Calculations on quartz (silicon dioxide) (space group P3121) ((0001) plane strained biaxially by -1.5%, remaining dimensions unchanged) with non-SCC DFTB (tight binding) (remark: without LO-TO splitting) yield a highest-frequency Γ mode without LO–TO splitting of 1171 1/cm. Measurements on unstrained SiO2 (P3221) find a highest zone-centre phonon of 1157 cm⁻¹ (1.5 K, infrared reflectivity fit).

With PET-MAD-S 1.6 (machine-learned potential), we obtain for w-boron nitride (space group P63mc) a minimum optical phonon frequency ω_min at the Γ point (imaginary modes negative) of 462.7 1/cm.

With rev-vdW-DF2, we obtain for trigonal TaHf3Se2Te6 (space group P3m1) an E_form of -0.68 eV/atom.

Calculations on orthorhombic Zn2NBr (space group Pnma) (biaxially strained by +2.4% in the (100) plane) with MACE-MPA-0+D3(BJ) (machine-learned potential) yield a strain energy of 5.488 meV atom⁻¹ and a mean in-plane stress σ∥ (positive = tensile) of 1.982 GPa.